DFT-r2SCAN run on NaCl-type BaSe finished: lattice constant a = 6.645 Å, density = 4.897 g/cm³, mean distance to the nearest neighbour = 3.322 Å, mean distance from Ba to its 6 nearest neighbours = 3.322 Å; vs lab value: a = 6.62 Å (rock-salt), density = 5.02 g/cm³ (cubic, 298 K)
DFT-r2SCAN run on MgGa2Se2Te2 (space group C2) finished: lattice constant a = 8.369 Å, lattice constant b = 11.22 Å, lattice constant c = 5.942 Å, density = 4.700 g/cm³, mean distance to the nearest neighbour = 2.513 Å, β of the conventional cell = 133.1 °
DFT-r2SCAN run on calcite CaCO₃, pressurized to 2.5 GPa finished: lattice constant a = 4.997 Å, lattice constant c = 16.62 Å, density = 2.774 g/cm³, mean distance to the nearest neighbour = 1.499 Å, shortest distance from C to its first shell of neighbours = 1.289 Å, longest distance from C to its first shell of neighbours = 1.289 Å; vs lab value: CaCO3 (calcite, R-3c) at ambient pressure: a = 4.989, c = 17.08 Å (X-ray powder diffraction), density = 2.71 g/cm³ (at STP)
DFT-HSE06 run on In₂C₃N₆ (space group C2/m), under uniaxial strain of +3% in the [100] direction finished: lattice constant a = 13.89 Å, lattice constant b = 3.583 Å, lattice constant c = 5.206 Å, density = 4.485 g/cm³, mean distance to the nearest neighbour = 1.380 Å, shortest distance from C to its first shell of neighbours = 1.181 Å
DFT-PBEsol run on TmZn2 (space group Imma) finished: lattice constant a = 4.424 Å, lattice constant b = 7.022 Å, lattice constant c = 7.369 Å, density = 8.696 g/cm³, mean distance to the nearest neighbour = 2.704 Å; vs lab value: a = 4.433, b = 6.949, c = 7.597 Å (diffraction, on the paper's own axes)
DFT-r2SCAN run on Cu₂HgGeS₂Te₂ (space group Fmm2), ε_biax = -1.6% in the (010) plane finished: lattice constant a = 8.152 Å, lattice constant b = 8.425 Å, lattice constant c = 11.02 Å, density = 6.313 g/cm³, mean distance to the nearest neighbour = 2.406 Å, shortest distance from Cu to its first shell of neighbours = 2.321 Å
rVV10 run on SnTe₂ (space group P-3m1) finished: lattice constant a = 4.459 Å, lattice constant c = 5.721 Å, density = 6.303 g/cm³, mean distance to the nearest neighbour = 3.118 Å, mean distance from Te to its 3 nearest neighbours = 3.118 Å
DFT-r2SCAN run on MgCdZn2S4 (space group I-42m), -1.5% uniaxial strain along [110] finished: lattice constant a = 5.508 Å, lattice constant c = 11.37 Å, density = 3.811 g/cm³, mean distance to the nearest neighbour = 2.379 Å, shortest distance from Zn to its first shell of neighbours = 2.345 Å, longest distance from Zn to its first shell of neighbours = 2.352 Å